Simulation summary

compound; symmetry; case; observed; functional; remark; enthalpy of formation [eV per atom]
GaBN2; R3m; -; -; WC; -; -0.5
In4PAs3; Cm; -; -; PW91; -; -0.2
SnGeSi2O8; C2; -; -; PW91; -; -2.0
monoclinic WP2; -; -; -; MS2; doubtful: it includes the strain energy of another functional's geometry; -0.3
InGa3Se4; P3m1; -; -; r²SCAN+D3(BJ); doubtful: it includes the strain energy of another functional's geometry; -0.7
SnPt2S6; -; sheet; -; SevenNet-0 (machine-learned potential); -; -0.3
W2MoReS8; P-6m2; -; -; LDA; -; -0.9
Cu3HgC; Pm-3m; -; -; MACE-MPA-0 (machine-learned potential); -; 0.4
rock-salt ZrN; Fm-3m; -; formation enthalpy -1.89 eV/atom (298 K); MACE-MPA-0 (machine-learned potential); -; -1.7
MgEuPdIn3; P2_1/m; -; -; PBE+U; -; -0.4
W3SnS6Se2; Pm; -; -; LDA; doubtful: it includes the strain energy of another functional's geometry; -0.6
Cd2SeTe; R3m; -; -; MACE-MPA-0 (machine-learned potential); -; -0.5
VNbC2; P4/mmm; -; -; PBE; -; -0.5
Fe3Co2Pt; Cmmm; -; -; PBE; -; -0.1
Ca3ZnO4; Imm2; -; -; MACE-MPA-0 (machine-learned potential); -; -2.6
ZnCdC2O6; R-3; -; -; PBE; doubtful: it includes the strain energy of another functional's geometry; -1.4
Ti2MoWFe8; P3m1; -; -; PBEsol; doubtful; -0.2
AuAlTe2; R-3m; -; -; PET-MAD-S 1.6 (machine-learned potential); -; -0.2
WTa3SeTe7; Pm; -; -; MS2; doubtful: it includes the strain energy of another functional's geometry; -0.3
GaAlAs2; P3m1; P3m1 order with 17% unlike pairs; -; r²SCAN+D3(BJ); -; -0.5
LaIr3Si2; P6/mmm; -; -; PBEsol; -; -0.9
ZrNbCSi; R3m; -; -; optB88-vdW; -; -0.6
Mg5SnO6; C2/m; -; -; SevenNet-0 (machine-learned potential); -; -2.3
Mo2Se3Te; P-3m1; -; -; PBE+D3(BJ); -; -0.6
TaW2N3; R32; -; -; PET-OMat-S (machine-learned potential); -; -0.6
monoclinic Gd2O3; C2/m; -; formation enthalpy -1820 kJ/mol, or -3.772 eV/atom (powder, 298.15 K, assessed combustion calorimetry); PBEsol; -; -3.6
SbGaSe2Te; R3m; -; -; PBEsol+D3(BJ); doubtful: it includes the strain energy of another functional's geometry; -0.2
Zr2SSe3; P3m1; -; -; rev-vdW-DF2; -; -1.5
SnGe2Si2; Cm; -; -; optB86b-vdW; doubtful: it includes the strain energy of another functional's geometry; 0.1
CdSnO3; C2/m; -; -; PBE; doubtful: it includes the strain energy of another functional's geometry; -1.2
orthorhombic LaTaO4; -; -; -; PBE; doubtful: it includes the strain energy of another functional's geometry; -3.3
VSiC2; P3m1; -; -; PBE; doubtful: it includes the strain energy of another functional's geometry; 0.1